DFT results

DFT-PBE gives Al4P3As (Cm, monoclinic) ((001) in-plane biaxial strain of +1.2%) an atomic volume of 21.8 Å³ per atom.
HSE06@PBE predicts that K2S2O4ClF (Pm, monoclinic) ([100] axis strained by -3%, remaining dimensions unchanged) has a theoretical Eg of 2.56 eV.
PBE+D3(BJ) gives orthorhombic tridymite (SiO2) (C2221) (-2.4% biaxial strain in the (001) plane) an energy difference ΔE with respect to the unstrained lattice of 4.525 meV atom⁻¹ and a mean in-plane normal stress in the tension-positive convention of -2.397 GPa.
In the lab, unstrained Ga (Cmcm) shows a volume of 18.63 Å³/atom (220 K, diffraction). DFT-PBE gives Ga-II (I-43d, cubic) ((111) in-plane biaxial strain of +1%) an atomic volume of 19.0 Å³ per atom.
As measured, unstrained MnF2 (rutile, P42/mnm) has an ordered moment of 5.04 μB (single crystal, for Mn, high-energy nonresonant magnetic x-ray diffraction). PW91 gives rutile MnF2 (P42/mnm, tetragonal) ((001) in-plane biaxial strain of +1.2%) (remark: not the ground state) a maximum site-projected spin moment of 4.691 μB, an energy difference ΔE with respect to the unstrained lattice of 1.441 meV atom⁻¹ and a mean in-plane normal stress in the tension-positive convention of 1.389 GPa.
DFT-PBE predicts that HfTiO4 (Pmmn, orthorhombic) (at 15 GPa) has a theoretical direct band gap of 2.296 eV.
DFT-PBE predicts that VFeNiSi (I-4m2, tetragonal) (at 16 GPa) has a magnetic moment of 0.00 Bohr magnetons per atom.
DFT-r2SCAN gives Cd2HgTe3 (P3m1, trigonal) (+2.25% shear, axes [1-100] and [11-20]) an energy difference ΔE with respect to the unstrained lattice of 0.915 meV atom⁻¹ and a σ_shear of 0.361 GPa.